zinc aluminum selenide (ZnAl$_2$Se$_4$) in I-42m, +1% isotropic strain within the (110) plane; r²SCAN; average volume per atom: 24.4 Å3/atom [experimental value: unstrained ZnAl2Se4 (I-4): volume 23.58 Å³/atom (diffraction)]
CsBrF$_2$ in Pnnm; HSE06; calculated energy band gap: 5.17 eV
MoNAs in C2/m; HSE06; average volume per atom: 13.5 Å3/atom
NbC in P-6m2; r²SCAN; lattice parameter a: 3.059 Å; unit-cell parameter c: 2.863 Å; density: 7.508 g/cm³; ⟨d$_{NN}$⟩: 2.274 Å [experimental value: NbC (face-centred cubic, Fm-3m): density 7.82 g/cm³]
Sc$_2$MoAl$_3$ in R-3m; HSE06; average volume per atom: 18.0 Å3/atom
Hf$_5$Cd in P4/mmm, +2% strain along [100], no Poisson relaxation; HSE06; calculated energy band gap: 0.00 eV
Ga2AlNAs2 in P3m1; r²SCAN; average volume per atom: 18.9 Å3/atom
Pb6SSe5 in C2/m, +1% biaxial strain in the (100) plane, other dimensions held; GFN1-xTB (tight binding); E(ε) − E(0): 3.203 meV per atom; average in-plane normal stress (+ tensile, − compressive): 1.977 GPa
YAuGe in P6$_3$mc; PBEsol; lowest zone-center optical phonon frequency (negative if imaginary): 71.39 1/cm
cubic ceric oxide, -1% isotropic strain within the (001) plane; HSE06; calculated minimum direct band gap: 3.704 eV [experimental value: unstrained CeO2 (cubic fluorite, Fm-3m): smallest direct gap 3.27 eV (powder, UV-vis absorption)]
Ca$_2$PdCuN$_2$ in Pmmm; PBEsol+DMFT; largest local d moment surviving at long times in the paramagnet: 0.067 μ_B; instantaneous d-shell moment (maximum over sites): 0.723 μ_B; mass enhancement factor: 1.017
GaAlAsSb in P3m1; TPSSh; calculated minimum direct band gap: 0.945 eV
Sr3CaO4 in Pm-3m, -1% uniaxial strain along [001]; RS-DDH; calculated energy band gap: 5.57 eV
Sn$_3$Ge$_8$Pb in P3m1; AM05; average volume per atom: 27.5 Å3/atom
Y$_2$Fe$_2$Ga in Immm, using the Y$_2$Ru$_2$Ga cell parameters; r²SCAN; electronic density of states near the Fermi level (within about 0.2 eV): 0.740 states/eV per atom; near-E$_F$ spin polarization: -38.67 %; maximum site-projected spin moment: 2.609 μ_B
FrIrF$_6$ in R-3; r²SCAN (remark: without LO-TO splitting); highest phonon wavenumber at q = 0 (without LO–TO splitting): 656 1/cm
HfPd$_2$Zn in P6$_3$/mmc; PBEsol; formation energy from the elements: -0.65 eV atom⁻¹
ordered Hg$_{0.2}$Zn$_{0.8}$Te in I-4m2, +1.2% shear deformation between [100] and [001]; r²SCAN; E(ε) − E(0): 0.396 meV per atom; τ$_{shear}$: 0.355 GPa
ordered In$_{0.5}$Al$_{0.5}$S in C2; PBEsol; relative permittivity ε$_r$ (electronic contribution, averaged over directions): 7.078; zero-frequency electronic refractive index (directional average): 2.660
Ni$_2$CuSn in I4/mmm; PBEsol; K$_0$: 174 GPa
GdTaO4 in P2/c, -2% biaxial strain in the (001) plane; PET-OMat-S (machine-learned potential); E(ε) − E(0): 7.945 meV per atom; average in-plane normal stress (+ tensile, − compressive): -5.095 GPa
HfO2 in Pca21; GLLB-SC; calculated minimum direct band gap: 7.772 eV [experimental value: HfO2 (monoclinic, P21/c): smallest direct gap 5.61 eV (powder, 300 K, diffuse reflectance)]
SrCaPtAg in C2; r²SCAN; lattice parameter a: 4.157 Å; unit-cell edge length b: 11.22 Å; unit-cell parameter c: 4.540 Å; density: 6.753 g/cm³; ⟨d$_{NN}$⟩: 2.956 Å; mean bond length at the Ag site for 9-fold coordination: 3.098 Å
PdNiAgIn$_2$ in P3m1, under 4 GPa pressure; LDA; average volume per atom: 16.7 Å3/atom